Q: What does Boltzmann equation in PET-OMat, on a structure that the potential relaxed and DFT didn't give for Mg$_{3}$ZnVO$_{5}$ [#160] (temperature: 300)?
A: The κ$_{C}$/(κ$_{P}$ + κ$_{C}$) at room temperature (phonon BTE, ML potential) is 8.51 %, the relative contribution of four-phonon processes to the scattering of heat-carrying modes at room temperature, from the Boltzmann transport equation with a machine-learned potential is 11.1 %, the MFP below which phonons contribute 50% of κ$_{lat}$ at room temperature (ML potential, BTE) is 7.3 nm, the lattice contribution to the a-axis thermal conductivity at room temperature (MLFF + BTE) is 8.78 W/mK, the κ$_{L}$ along b at room temperature (BTE, MLIP) is 8.78 W/mK and the lattice thermal conductivity along [001] at room temperature obtained by solving the BTE with MLIP force constants is 3.82 W/mK.

Q: What does Boltzmann equation in PET-MAD, on a structure that the potential relaxed and DFT didn't give for AgCu$_{2}$TaTe$_{4}$ [#111] (temperature: 300)?
A: The κ$_{C}$/(κ$_{P}$ + κ$_{C}$) at room temperature (phonon BTE, ML potential) is 1.56 %, the relative contribution of four-phonon processes to the scattering of heat-carrying modes at room temperature, from the Boltzmann transport equation with a machine-learned potential is 16.8 %, the MFP below which phonons contribute 50% of κ$_{lat}$ at room temperature (ML potential, BTE) is 103.2 nm, the lattice contribution to the a-axis thermal conductivity at room temperature (MLFF + BTE) is 3.49 W/mK, the κ$_{L}$ along b at room temperature (BTE, MLIP) is 3.49 W/mK and the lattice thermal conductivity along [001] at room temperature obtained by solving the BTE with MLIP force constants is 2.53 W/mK.

Q: What does Boltzmann equation in PET-MAD, on a structure that the potential relaxed and DFT didn't give for MgV2O6 [C2/m] (temperature: 300)?
A: The κ$_{C}$/(κ$_{P}$ + κ$_{C}$) at room temperature (phonon BTE, ML potential) is 12.29 %, the relative contribution of four-phonon processes to the scattering of heat-carrying modes at room temperature, from the Boltzmann transport equation with a machine-learned potential is 7.9 %, the MFP below which phonons contribute 50% of κ$_{lat}$ at room temperature (ML potential, BTE) is 5.0 nm, the lattice contribution to the a-axis thermal conductivity at room temperature (MLFF + BTE) is 4.17 W/mK, the κ$_{L}$ along b at room temperature (BTE, MLIP) is 6.24 W/mK and the lattice thermal conductivity along [001] at room temperature obtained by solving the BTE with MLIP force constants is 3.87 W/mK.

Q: What does Boltzmann equation in PET-MAD, on a structure that the potential relaxed and DFT didn't give for Sc2O3 [C2/m] (temperature: 300)?
A: The κ$_{C}$/(κ$_{P}$ + κ$_{C}$) at room temperature (phonon BTE, ML potential) is 6.00 %, the relative contribution of four-phonon processes to the scattering of heat-carrying modes at room temperature, from the Boltzmann transport equation with a machine-learned potential is 7.0 %, the MFP below which phonons contribute 50% of κ$_{lat}$ at room temperature (ML potential, BTE) is 17.3 nm, the lattice contribution to the a-axis thermal conductivity at room temperature (MLFF + BTE) is 8.39 W/mK, the κ$_{L}$ along b at room temperature (BTE, MLIP) is 11.32 W/mK and the lattice thermal conductivity along [001] at room temperature obtained by solving the BTE with MLIP force constants is 6.96 W/mK.
When Sc2O3 (Ia-3) is measured, the thermal conductivity is 16.5 W/(m K) (single crystal).

Q: What does Boltzmann equation in PET-MAD, on a structure that the potential relaxed and DFT didn't give for LuRh$_{3}$O$_{6}$ [#12] (temperature: 300)?
A: The κ$_{C}$/(κ$_{P}$ + κ$_{C}$) at room temperature (phonon BTE, ML potential) is 1.35 %, the relative contribution of four-phonon processes to the scattering of heat-carrying modes at room temperature, from the Boltzmann transport equation with a machine-learned potential is 4.1 %, the MFP below which phonons contribute 50% of κ$_{lat}$ at room temperature (ML potential, BTE) is 29.7 nm, the lattice contribution to the a-axis thermal conductivity at room temperature (MLFF + BTE) is 29.73 W/mK, the κ$_{L}$ along b at room temperature (BTE, MLIP) is 22.23 W/mK and the lattice thermal conductivity along [001] at room temperature obtained by solving the BTE with MLIP force constants is 9.99 W/mK.

Task: estimate the Boltzmann equation in PET-MAD, on a structure that the potential relaxed and DFT didn't result for Be$_{4}$S$_{5}$ [#15] (temperature: 300).
Answer: κ$_{C}$/(κ$_{P}$ + κ$_{C}$) at room temperature (phonon BTE, ML potential) 0.66 %, relative contribution of four-phonon processes to the scattering of heat-carrying modes at room temperature, from the Boltzmann transport equation with a machine-learned potential 5.1 %, MFP below which phonons contribute 50% of κ$_{lat}$ at room temperature (ML potential, BTE) 84.2 nm, lattice contribution to the a-axis thermal conductivity at room temperature (MLFF + BTE) 56.39 W/mK, κ$_{L}$ along b at room temperature (BTE, MLIP) 54.30 W/mK and lattice thermal conductivity along [001] at room temperature obtained by solving the BTE with MLIP force constants 35.54 W/mK

Task: estimate the Boltzmann equation in PET-MAD, on a structure that the potential relaxed and DFT didn't result for K2BeSnTe4 [C2/c] (temperature: 300).
Answer: κ$_{C}$/(κ$_{P}$ + κ$_{C}$) at room temperature (phonon BTE, ML potential) 48.10 %, relative contribution of four-phonon processes to the scattering of heat-carrying modes at room temperature, from the Boltzmann transport equation with a machine-learned potential 15.3 %, MFP below which phonons contribute 50% of κ$_{lat}$ at room temperature (ML potential, BTE) 14.1 nm, lattice contribution to the a-axis thermal conductivity at room temperature (MLFF + BTE) 0.31 W/mK, κ$_{L}$ along b at room temperature (BTE, MLIP) 0.30 W/mK and lattice thermal conductivity along [001] at room temperature obtained by solving the BTE with MLIP force constants 0.19 W/mK

Q: What does Boltzmann equation in PET-MAD, on a structure that the potential relaxed and DFT didn't give for kyanite (Al$_{2}$SiO$_{5}$) [#2] (temperature: 300)?
A: The κ$_{C}$/(κ$_{P}$ + κ$_{C}$) at room temperature (phonon BTE, ML potential) is 3.94 %, the relative contribution of four-phonon processes to the scattering of heat-carrying modes at room temperature, from the Boltzmann transport equation with a machine-learned potential is 2.4 %, the MFP below which phonons contribute 50% of κ$_{lat}$ at room temperature (ML potential, BTE) is 61.0 nm, the lattice contribution to the a-axis thermal conductivity at room temperature (MLFF + BTE) is 19.82 W/mK, the κ$_{L}$ along b at room temperature (BTE, MLIP) is 21.96 W/mK and the lattice thermal conductivity along [001] at room temperature obtained by solving the BTE with MLIP force constants is 22.03 W/mK.
Experimentally, it has a thermal conductivity of 12.3 W/(m K) (polycrystal, 308 K, steady-state) and a thermal conductivity of 14.18 W/(m K) (kyanite, 295 K).

Task: estimate the Boltzmann equation in PET-MAD, on a structure that the potential relaxed and DFT didn't result for Ca$_{3}$V$_{2}$O$_{8}$ [#14] (temperature: 300).
Answer: κ$_{C}$/(κ$_{P}$ + κ$_{C}$) at room temperature (phonon BTE, ML potential) 12.28 %, relative contribution of four-phonon processes to the scattering of heat-carrying modes at room temperature, from the Boltzmann transport equation with a machine-learned potential 7.6 %, MFP below which phonons contribute 50% of κ$_{lat}$ at room temperature (ML potential, BTE) 21.0 nm, lattice contribution to the a-axis thermal conductivity at room temperature (MLFF + BTE) 2.00 W/mK, κ$_{L}$ along b at room temperature (BTE, MLIP) 3.52 W/mK and lattice thermal conductivity along [001] at room temperature obtained by solving the BTE with MLIP force constants 3.45 W/mK
In experiments on Ca3V2O8 (R3c), the thermal conductivity is 0.014 W/(cm K) (single crystal).

Q: What does Boltzmann equation in PET-MAD, on a structure that the potential relaxed and DFT didn't give for YIn$_{5}$N$_{6}$ [#157] (temperature: 300, grain: 50)?
A: The κ$_{C}$/(κ$_{P}$ + κ$_{C}$) at room temperature (phonon BTE, ML potential) is 1.00 %, the relative contribution of four-phonon processes to the scattering of heat-carrying modes at room temperature, from the Boltzmann transport equation with a machine-learned potential is 6.0 %, the MFP below which phonons contribute 50% of κ$_{lat}$ at room temperature (ML potential, BTE) is 110.6 nm, the lattice contribution to the a-axis thermal conductivity at room temperature (MLFF + BTE) is 46.75 W/mK, the κ$_{L}$ along b at room temperature (BTE, MLIP) is 46.75 W/mK and the lattice thermal conductivity along [001] at room temperature obtained by solving the BTE with MLIP force constants is 50.01 W/mK.

Task: estimate the Boltzmann equation in PET-MAD, on a structure that the potential relaxed and DFT didn't result for MgSiB2O6 [R-3] (temperature: 300).
Answer: κ$_{C}$/(κ$_{P}$ + κ$_{C}$) at room temperature (phonon BTE, ML potential) 1.63 %, relative contribution of four-phonon processes to the scattering of heat-carrying modes at room temperature, from the Boltzmann transport equation with a machine-learned potential 4.3 %, MFP below which phonons contribute 50% of κ$_{lat}$ at room temperature (ML potential, BTE) 33.2 nm, lattice contribution to the a-axis thermal conductivity at room temperature (MLFF + BTE) 26.01 W/mK, κ$_{L}$ along b at room temperature (BTE, MLIP) 26.01 W/mK and lattice thermal conductivity along [001] at room temperature obtained by solving the BTE with MLIP force constants 15.11 W/mK

Q: What does Boltzmann equation in PET-MAD, on a structure that the potential relaxed and DFT didn't give for MgBeSe2 [I-42d] (temperature: 300)?
A: The κ$_{C}$/(κ$_{P}$ + κ$_{C}$) at room temperature (phonon BTE, ML potential) is 0.79 %, the relative contribution of four-phonon processes to the scattering of heat-carrying modes at room temperature, from the Boltzmann transport equation with a machine-learned potential is 7.2 %, the MFP below which phonons contribute 50% of κ$_{lat}$ at room temperature (ML potential, BTE) is 120.9 nm, the lattice contribution to the a-axis thermal conductivity at room temperature (MLFF + BTE) is 21.28 W/mK, the κ$_{L}$ along b at room temperature (BTE, MLIP) is 21.28 W/mK and the lattice thermal conductivity along [001] at room temperature obtained by solving the BTE with MLIP force constants is 18.53 W/mK.

Q: What does Boltzmann equation in PET-MAD, on a structure that the potential relaxed and DFT didn't give for PbCu$_{2}$O$_{2}$ [#15] (temperature: 300)?
A: The κ$_{C}$/(κ$_{P}$ + κ$_{C}$) at room temperature (phonon BTE, ML potential) is 5.09 %, the relative contribution of four-phonon processes to the scattering of heat-carrying modes at room temperature, from the Boltzmann transport equation with a machine-learned potential is 18.4 %, the MFP below which phonons contribute 50% of κ$_{lat}$ at room temperature (ML potential, BTE) is 19.7 nm, the lattice contribution to the a-axis thermal conductivity at room temperature (MLFF + BTE) is 3.56 W/mK, the κ$_{L}$ along b at room temperature (BTE, MLIP) is 2.71 W/mK and the lattice thermal conductivity along [001] at room temperature obtained by solving the BTE with MLIP force constants is 2.71 W/mK.

Task: estimate the Boltzmann equation in PET-MAD, on a structure that the potential relaxed and DFT didn't result for Al$_{2}$Zr$_{2}$GeB$_{2}$O$_{12}$ [#5] (temperature: 300).
Answer: κ$_{C}$/(κ$_{P}$ + κ$_{C}$) at room temperature (phonon BTE, ML potential) 5.90 %, relative contribution of four-phonon processes to the scattering of heat-carrying modes at room temperature, from the Boltzmann transport equation with a machine-learned potential 2.6 %, MFP below which phonons contribute 50% of κ$_{lat}$ at room temperature (ML potential, BTE) 42.4 nm, lattice contribution to the a-axis thermal conductivity at room temperature (MLFF + BTE) 8.53 W/mK, κ$_{L}$ along b at room temperature (BTE, MLIP) 8.20 W/mK and lattice thermal conductivity along [001] at room temperature obtained by solving the BTE with MLIP force constants 8.89 W/mK

Task: estimate the Boltzmann equation in PET-MAD, on a structure that the potential relaxed and DFT didn't result for K$_{2}$ZnV$_{2}$O$_{7}$ [#113] (temperature: 300).
Answer: κ$_{C}$/(κ$_{P}$ + κ$_{C}$) at room temperature (phonon BTE, ML potential) 42.43 %, relative contribution of four-phonon processes to the scattering of heat-carrying modes at room temperature, from the Boltzmann transport equation with a machine-learned potential 17.2 %, MFP below which phonons contribute 50% of κ$_{lat}$ at room temperature (ML potential, BTE) 5.3 nm, lattice contribution to the a-axis thermal conductivity at room temperature (MLFF + BTE) 1.02 W/mK, κ$_{L}$ along b at room temperature (BTE, MLIP) 1.02 W/mK and lattice thermal conductivity along [001] at room temperature obtained by solving the BTE with MLIP force constants 0.58 W/mK

Task: estimate the Boltzmann equation in PET-MAD, on a structure that the potential relaxed and DFT didn't result for BiNb$_{3}$SbTe$_{5}$ [#42] (temperature: 300).
Answer: κ$_{C}$/(κ$_{P}$ + κ$_{C}$) at room temperature (phonon BTE, ML potential) 2.14 %, relative contribution of four-phonon processes to the scattering of heat-carrying modes at room temperature, from the Boltzmann transport equation with a machine-learned potential 1.8 %, MFP below which phonons contribute 50% of κ$_{lat}$ at room temperature (ML potential, BTE) 127.8 nm, lattice contribution to the a-axis thermal conductivity at room temperature (MLFF + BTE) 6.25 W/mK, κ$_{L}$ along b at room temperature (BTE, MLIP) 6.67 W/mK and lattice thermal conductivity along [001] at room temperature obtained by solving the BTE with MLIP force constants 6.88 W/mK

Task: estimate the Boltzmann equation in PET-OMat, on a structure that the potential relaxed and DFT didn't result for CrSnAsO$_{6}$ [#149] (temperature: 300).
Answer: κ$_{C}$/(κ$_{P}$ + κ$_{C}$) at room temperature (phonon BTE, ML potential) 1.04 %, relative contribution of four-phonon processes to the scattering of heat-carrying modes at room temperature, from the Boltzmann transport equation with a machine-learned potential 2.4 %, MFP below which phonons contribute 50% of κ$_{lat}$ at room temperature (ML potential, BTE) 85.9 nm, lattice contribution to the a-axis thermal conductivity at room temperature (MLFF + BTE) 22.65 W/mK, κ$_{L}$ along b at room temperature (BTE, MLIP) 22.65 W/mK and lattice thermal conductivity along [001] at room temperature obtained by solving the BTE with MLIP force constants 22.02 W/mK

Task: estimate the Boltzmann equation in PET-MAD, on a structure that the potential relaxed and DFT didn't result for HgZn$_{2}$Be$_{7}$Te$_{10}$ [#115] (temperature: 300).
Answer: κ$_{C}$/(κ$_{P}$ + κ$_{C}$) at room temperature (phonon BTE, ML potential) 1.92 %, relative contribution of four-phonon processes to the scattering of heat-carrying modes at room temperature, from the Boltzmann transport equation with a machine-learned potential 9.6 %, MFP below which phonons contribute 50% of κ$_{lat}$ at room temperature (ML potential, BTE) 43.5 nm, lattice contribution to the a-axis thermal conductivity at room temperature (MLFF + BTE) 9.45 W/mK, κ$_{L}$ along b at room temperature (BTE, MLIP) 9.45 W/mK and lattice thermal conductivity along [001] at room temperature obtained by solving the BTE with MLIP force constants 3.01 W/mK

Q: What does Boltzmann equation in PET-MAD, on a structure that the potential relaxed and DFT didn't give for BeSe [F-43m] (temperature: 300)?
A: The κ$_{C}$/(κ$_{P}$ + κ$_{C}$) at room temperature (phonon BTE, ML potential) is 0.49 %, the relative contribution of four-phonon processes to the scattering of heat-carrying modes at room temperature, from the Boltzmann transport equation with a machine-learned potential is 8.7 %, the MFP below which phonons contribute 50% of κ$_{lat}$ at room temperature (ML potential, BTE) is 132.1 nm, the lattice contribution to the a-axis thermal conductivity at room temperature (MLFF + BTE) is 103.67 W/mK, the κ$_{L}$ along b at room temperature (BTE, MLIP) is 103.67 W/mK and the lattice thermal conductivity along [001] at room temperature obtained by solving the BTE with MLIP force constants is 103.67 W/mK.

Q: What does Boltzmann equation in PET-MAD, on a structure that the potential relaxed and DFT didn't give for In2AsP [P-4m2] (temperature: 300)?
A: The κ$_{C}$/(κ$_{P}$ + κ$_{C}$) at room temperature (phonon BTE, ML potential) is 0.10 %, the relative contribution of four-phonon processes to the scattering of heat-carrying modes at room temperature, from the Boltzmann transport equation with a machine-learned potential is 23.5 %, the MFP below which phonons contribute 50% of κ$_{lat}$ at room temperature (ML potential, BTE) is 1066.1 nm, the lattice contribution to the a-axis thermal conductivity at room temperature (MLFF + BTE) is 39.26 W/mK, the κ$_{L}$ along b at room temperature (BTE, MLIP) is 39.26 W/mK and the lattice thermal conductivity along [001] at room temperature obtained by solving the BTE with MLIP force constants is 36.52 W/mK.

Task: estimate the Boltzmann equation in PET-MAD, on a structure that the potential relaxed and DFT didn't result for LiNbTeSe [#186] (temperature: 300).
Answer: κ$_{C}$/(κ$_{P}$ + κ$_{C}$) at room temperature (phonon BTE, ML potential) 0.95 %, relative contribution of four-phonon processes to the scattering of heat-carrying modes at room temperature, from the Boltzmann transport equation with a machine-learned potential 8.6 %, MFP below which phonons contribute 50% of κ$_{lat}$ at room temperature (ML potential, BTE) 29.1 nm, lattice contribution to the a-axis thermal conductivity at room temperature (MLFF + BTE) 9.14 W/mK, κ$_{L}$ along b at room temperature (BTE, MLIP) 9.14 W/mK and lattice thermal conductivity along [001] at room temperature obtained by solving the BTE with MLIP force constants 2.25 W/mK

Q: What does Boltzmann equation in PET-MAD, on a structure that the potential relaxed and DFT didn't give for CsTlCu2Ge2Se6 [P4cc] (temperature: 300)?
A: The κ$_{C}$/(κ$_{P}$ + κ$_{C}$) at room temperature (phonon BTE, ML potential) is 55.15 %, the relative contribution of four-phonon processes to the scattering of heat-carrying modes at room temperature, from the Boltzmann transport equation with a machine-learned potential is 21.0 %, the MFP below which phonons contribute 50% of κ$_{lat}$ at room temperature (ML potential, BTE) is 2.1 nm, the lattice contribution to the a-axis thermal conductivity at room temperature (MLFF + BTE) is 0.18 W/mK, the κ$_{L}$ along b at room temperature (BTE, MLIP) is 0.18 W/mK and the lattice thermal conductivity along [001] at room temperature obtained by solving the BTE with MLIP force constants is 0.64 W/mK.

Q: What does Boltzmann equation in PET-MAD, on a structure that the potential relaxed and DFT didn't give for BeB$_{2}$S$_{4}$ [#121] (temperature: 300)?
A: The κ$_{C}$/(κ$_{P}$ + κ$_{C}$) at room temperature (phonon BTE, ML potential) is 0.31 %, the relative contribution of four-phonon processes to the scattering of heat-carrying modes at room temperature, from the Boltzmann transport equation with a machine-learned potential is 2.1 %, the MFP below which phonons contribute 50% of κ$_{lat}$ at room temperature (ML potential, BTE) is 140.1 nm, the lattice contribution to the a-axis thermal conductivity at room temperature (MLFF + BTE) is 77.50 W/mK, the κ$_{L}$ along b at room temperature (BTE, MLIP) is 77.50 W/mK and the lattice thermal conductivity along [001] at room temperature obtained by solving the BTE with MLIP force constants is 45.69 W/mK.

Task: estimate the Boltzmann equation in PET-MAD, on a structure that the potential relaxed and DFT didn't result for Sc$_{3}$RhO$_{6}$ [#148] (temperature: 300).
Answer: κ$_{C}$/(κ$_{P}$ + κ$_{C}$) at room temperature (phonon BTE, ML potential) 3.66 %, relative contribution of four-phonon processes to the scattering of heat-carrying modes at room temperature, from the Boltzmann transport equation with a machine-learned potential 2.6 %, MFP below which phonons contribute 50% of κ$_{lat}$ at room temperature (ML potential, BTE) 68.8 nm, lattice contribution to the a-axis thermal conductivity at room temperature (MLFF + BTE) 16.58 W/mK, κ$_{L}$ along b at room temperature (BTE, MLIP) 16.58 W/mK and lattice thermal conductivity along [001] at room temperature obtained by solving the BTE with MLIP force constants 15.55 W/mK

Q: What does Boltzmann equation in PET-MAD, on a structure that the potential relaxed and DFT didn't give for CdS [#216] (temperature: 300)?
A: The κ$_{C}$/(κ$_{P}$ + κ$_{C}$) at room temperature (phonon BTE, ML potential) is 1.33 %, the relative contribution of four-phonon processes to the scattering of heat-carrying modes at room temperature, from the Boltzmann transport equation with a machine-learned potential is 42.8 %, the MFP below which phonons contribute 50% of κ$_{lat}$ at room temperature (ML potential, BTE) is 158.7 nm, the lattice contribution to the a-axis thermal conductivity at room temperature (MLFF + BTE) is 13.66 W/mK, the κ$_{L}$ along b at room temperature (BTE, MLIP) is 13.66 W/mK and the lattice thermal conductivity along [001] at room temperature obtained by solving the BTE with MLIP force constants is 13.66 W/mK.
As measured, CdS (greenockite, P63mc) has a thermal conductivity of 14 W/(m K) (in the basal plane) and a thermal conductivity of 16 W/(m K) (along c).

Q: What does Boltzmann equation in PET-MAD, on a structure that the potential relaxed and DFT didn't give for AuIrS$_{2}$ [#166] (temperature: 300)?
A: The κ$_{C}$/(κ$_{P}$ + κ$_{C}$) at room temperature (phonon BTE, ML potential) is 0.00 %, the relative contribution of four-phonon processes to the scattering of heat-carrying modes at room temperature, from the Boltzmann transport equation with a machine-learned potential is 16.0 %, the MFP below which phonons contribute 50% of κ$_{lat}$ at room temperature (ML potential, BTE) is 119.4 nm, the lattice contribution to the a-axis thermal conductivity at room temperature (MLFF + BTE) is 30.87 W/mK, the κ$_{L}$ along b at room temperature (BTE, MLIP) is 30.87 W/mK and the lattice thermal conductivity along [001] at room temperature obtained by solving the BTE with MLIP force constants is 37.41 W/mK.

Q: What does Boltzmann equation in PET-MAD, on a structure that the potential relaxed and DFT didn't give for K$_{3}$NiH$_{4}$Br [#129] (temperature: 300)?
A: The κ$_{C}$/(κ$_{P}$ + κ$_{C}$) at room temperature (phonon BTE, ML potential) is 16.00 %, the relative contribution of four-phonon processes to the scattering of heat-carrying modes at room temperature, from the Boltzmann transport equation with a machine-learned potential is 16.0 %, the MFP below which phonons contribute 50% of κ$_{lat}$ at room temperature (ML potential, BTE) is 10.9 nm, the lattice contribution to the a-axis thermal conductivity at room temperature (MLFF + BTE) is 1.44 W/mK, the κ$_{L}$ along b at room temperature (BTE, MLIP) is 1.44 W/mK and the lattice thermal conductivity along [001] at room temperature obtained by solving the BTE with MLIP force constants is 0.95 W/mK.

Q: What does Boltzmann equation in PET-MAD, on a structure that the potential relaxed and DFT didn't give for Li$_{3}$Nb$_{4}$Ru$_{3}$RhSi$_{4}$ [#215] (temperature: 300)?
A: The κ$_{C}$/(κ$_{P}$ + κ$_{C}$) at room temperature (phonon BTE, ML potential) is 2.59 %, the relative contribution of four-phonon processes to the scattering of heat-carrying modes at room temperature, from the Boltzmann transport equation with a machine-learned potential is 2.7 %, the MFP below which phonons contribute 50% of κ$_{lat}$ at room temperature (ML potential, BTE) is 79.0 nm, the lattice contribution to the a-axis thermal conductivity at room temperature (MLFF + BTE) is 12.65 W/mK, the κ$_{L}$ along b at room temperature (BTE, MLIP) is 12.65 W/mK and the lattice thermal conductivity along [001] at room temperature obtained by solving the BTE with MLIP force constants is 12.65 W/mK.

Task: estimate the Boltzmann equation in PET-OMat, on a structure that the potential relaxed and DFT didn't result for AgVO$_{2}$ [#166] (temperature: 300).
Answer: κ$_{C}$/(κ$_{P}$ + κ$_{C}$) at room temperature (phonon BTE, ML potential) 0.81 %, relative contribution of four-phonon processes to the scattering of heat-carrying modes at room temperature, from the Boltzmann transport equation with a machine-learned potential 14.9 %, MFP below which phonons contribute 50% of κ$_{lat}$ at room temperature (ML potential, BTE) 36.1 nm, lattice contribution to the a-axis thermal conductivity at room temperature (MLFF + BTE) 19.08 W/mK, κ$_{L}$ along b at room temperature (BTE, MLIP) 19.08 W/mK and lattice thermal conductivity along [001] at room temperature obtained by solving the BTE with MLIP force constants 26.87 W/mK

Q: What does Boltzmann equation in PET-MAD, on a structure that the potential relaxed and DFT didn't give for AgInTeSe [#24] (temperature: 300)?
A: The κ$_{C}$/(κ$_{P}$ + κ$_{C}$) at room temperature (phonon BTE, ML potential) is 10.13 %, the relative contribution of four-phonon processes to the scattering of heat-carrying modes at room temperature, from the Boltzmann transport equation with a machine-learned potential is 29.4 %, the MFP below which phonons contribute 50% of κ$_{lat}$ at room temperature (ML potential, BTE) is 31.3 nm, the lattice contribution to the a-axis thermal conductivity at room temperature (MLFF + BTE) is 1.01 W/mK, the κ$_{L}$ along b at room temperature (BTE, MLIP) is 0.92 W/mK and the lattice thermal conductivity along [001] at room temperature obtained by solving the BTE with MLIP force constants is 0.95 W/mK.

Q: What does Boltzmann equation in PET-MAD, on a structure that the potential relaxed and DFT didn't give for BaCdSnP$_{2}$ [#9] (temperature: 300)?
A: The κ$_{C}$/(κ$_{P}$ + κ$_{C}$) at room temperature (phonon BTE, ML potential) is 2.80 %, the relative contribution of four-phonon processes to the scattering of heat-carrying modes at room temperature, from the Boltzmann transport equation with a machine-learned potential is 5.9 %, the MFP below which phonons contribute 50% of κ$_{lat}$ at room temperature (ML potential, BTE) is 65.6 nm, the lattice contribution to the a-axis thermal conductivity at room temperature (MLFF + BTE) is 3.64 W/mK, the κ$_{L}$ along b at room temperature (BTE, MLIP) is 3.16 W/mK and the lattice thermal conductivity along [001] at room temperature obtained by solving the BTE with MLIP force constants is 3.04 W/mK.

Q: What does Boltzmann equation in PET-MAD, on a structure that the potential relaxed and DFT didn't give for ZnBe2O3 [Cmc21] (temperature: 300)?
A: The κ$_{C}$/(κ$_{P}$ + κ$_{C}$) at room temperature (phonon BTE, ML potential) is 1.35 %, the relative contribution of four-phonon processes to the scattering of heat-carrying modes at room temperature, from the Boltzmann transport equation with a machine-learned potential is 3.6 %, the MFP below which phonons contribute 50% of κ$_{lat}$ at room temperature (ML potential, BTE) is 158.5 nm, the lattice contribution to the a-axis thermal conductivity at room temperature (MLFF + BTE) is 25.03 W/mK, the κ$_{L}$ along b at room temperature (BTE, MLIP) is 30.30 W/mK and the lattice thermal conductivity along [001] at room temperature obtained by solving the BTE with MLIP force constants is 29.76 W/mK.